Within DFT (PBEsol), TbAg2Ga (No. 225) (under uniaxial strain of -0.8% in the [001] direction) is found to have a calculated density of 9.649 g/cc, an average distance from each atom to its closest neighbor of 2.918 angstrom, a shortest Ga–neighbor distance in the first coordination shell of 2.918 angstrom, a maximum first-shell Ga–neighbour separation r_max of 2.918 angstrom and a strain averaged over the two transverse directions of 0.363 %.
A sheet of HfSnS4 was studied in DFT (r2SCAN) (remark: doubtful: it includes the strain energy of another functional's geometry), where its formation energy equals -1.11 eV per atom.
Within HSE06@PBE, HfSi2O6 (No. 21) (shear strain of +3.6% between the [100] and [010] directions) is found to have a theoretical minimum direct energy gap of 7.001 eV.
Within DFT (PBEsol), Na2NbNO6 (R32) is found to have a theoretical bandgap of 1.89 eV.
In2AlAs3 (No. 6) (under uniaxial strain of +2.4% in the [100] direction) was studied in DFT (PBEsol), where its strain energy per atom equals 3.760 meV per atom and its tension-positive uniaxial stress equals 1.933 GPa.
Within DFT (PBEsol), SiO2 (No. 15) (remark: doubtful) is found to have a reciprocal of the direction-averaged inverse hole effective mass of 2.545 m0.
GeScSb3S7 (No. 156) (under uniaxial strain of -2% in the [0001] direction) was studied in rVV10, where its strain averaged over the two transverse directions equals 0.363 %.
Within LAK, Cd2AlNbS6 (No. 146) (remark: doubtful: it includes the strain energy of another functional's geometry) is found to have a formation energy of -0.97 eV per atom.
Within DFT (r2SCAN), NaMnCu2F7 (C2/c) is found to have a magnetic moment of 0.00 μ_B/atom.
Within EAM (force field), Fe5Ni (Cmmm) (at 7.5 GPa) is found to have a V/N of 11.2 Å³ per atom.
GaSBr (No. 59) was studied in rVV10 (remark: without LO-TO splitting), where its highest optical phonon frequency at Γ equals 306 cm^-1.
Within DFT (PBEsol), ScIn2Ga3N6 (No. 157) is found to have a theoretical bandgap of 1.46 eV.
Within DFT (PBE), Hg2BiCl (No. 160) is found to have a V/N of 38.1 Å³ per atom.
Within DFT (PBE), a sheet of WMoSe4 (-2.4% biaxial strain in its plane) is found to have an ionization potential of 5.08 eV.
In2NiSn (P3m1) (at 8 GPa) was studied in DFT (PBE), where its V/N equals 20.1 Å³ per atom.
In2GaP3 (No. 156) (+0.5% isotropic strain within the (0001) plane) was studied in DFT (PBEsol), where its ε_zz (z normal to the (0001) plane) equals -0.278 %.
rock-salt CaTe (Fm-3m) (at 0.5 GPa) was studied in DFT (PBE), where its a-axis length equals 6.365 angstrom, its calculated density equals 4.318 g/cc, its average distance from each atom to its closest neighbor equals 3.183 angstrom and its average of the 6 shortest interatomic distances from the Te site equals 3.183 angstrom. In the lab, CaTe (B1, Fm-3m) at ambient pressure shows a density of 4.33 g/cm³. In the lab, CaTe (rock-salt, Fm-3m) at ambient pressure shows a = 6.348 Å.
zinc-blende BP was studied in DFT-LDA, where its theoretical bandgap equals 1.21 eV. Experiment gives it a band gap of 2.1 eV.
Within DFT-LDA, PtSiCSn (No. 156) (remark: doubtful: it includes the strain energy of another functional's geometry) is found to have a formation energy of 0.14 eV per atom.
Within DFT (r2SCAN), Li2AgBi (No. 225) is found to have a V/N of 18.8 Å³ per atom. As measured, Li2AgBi (F-43m) has a volume of 19.10 Å³/atom (diffraction).
Within DFT (PBEsol), rock-salt ScN (Fm-3m) is found to have a bulk modulus B of 216 GPa. In the lab, ScN (Fm-3m) shows a bulk modulus of 221 GPa (powder, synchrotron XRD in a diamond anvil cell to 53.9 GPa).
Sr2NiWO6 (No. 225) (at the lattice parameters of Ba2NiWO6) was studied in PBE0, where its theoretical bandgap equals 4.96 eV. Measurements on unstrained Sr2NiWO6 (I4/m) find a band gap of 3.17 eV (powder, diffuse reflectance).
Within PET-OMat-S (machine-learned potential), GaB3N2Sb2 (Pmm2) (remark: doubtful: it includes the strain energy of another functional's geometry) is found to have a formation energy of 0.58 eV per atom.
ZrNb5N6 (No. 65) (at 9 GPa) was studied in PET-MAD-S 1.6 (machine-learned potential), where its V/N equals 10.7 Å³ per atom.
wurtzite ZnTe was studied in PBE+D3, where its modulus of rigidity (Hill average) equals 22.72 GPa, its polycrystalline Young's modulus (Hill) equals 58.98 GPa, its stiffness matrix element C11 equals 81.69 GPa, its stiffness matrix element C12 equals 36.94 GPa and its stiffness matrix element C13 equals 26.14 GPa. Experimentally, ZnTe (F-43m) has a shear modulus of 23.5 GPa. Experimentally, ZnTe (zincblende, F-43m) has a Young's modulus of 64 GPa (isotropic polycrystal average).
SnGe3S4 (No. 6) was studied in rev-vdW-DF2, where its conduction-band effective mass equals 0.25 m0.
Within DFT-LDA, Cs4F2ICl (No. 128) (remark: doubtful: it includes the strain energy of another functional's geometry) is found to have an energy difference ΔE with respect to the P4/m ordered configuration of 20.28 meV per atom.
Within PBE+U, K4Na2Ni2O5 (P42/mnm) is found to have a V/N of 18.1 Å³ per atom.
Si4Ge3C (No. 215) (under uniaxial strain of -1.5% in the [111] direction) was studied in DFT (PBE), where its a-axis length equals 5.282 angstrom, its calculated density equals 3.857 g/cc, its average distance from each atom to its closest neighbor equals 2.156 angstrom, its shortest C–neighbor distance in the first coordination shell equals 2.014 angstrom, its maximum first-shell C–neighbour separation r_max equals 2.031 angstrom and its strain averaged over the two transverse directions equals 0.276 %.
NaP2BiSe6 (P21) was studied in HSE06@PBE, where its theoretical bandgap equals 2.52 eV.
Hg2SSe (No. 156) (-2% isotropic strain within the (0001) plane) was studied in SevenNet-0 (machine-learned potential), where its V/N equals 28.3 Å³ per atom.
Within DFT (PBEsol), Ti2P4Te (No. 187) (at the lattice parameters of Ti2P4Se) is found to have an average distance from each atom to its closest neighbor of 2.338 angstrom and an average of the 3 shortest interatomic distances from the Te site of 2.434 angstrom.